How well do first-principles methods describe C3H10Cl2N2Pd (Pbcm)?

Volume
- calculated, r2SCAN+rVV10: 10.02 Å³/atom
- expt.: 10.75 Å³/atom (296 K, diffraction)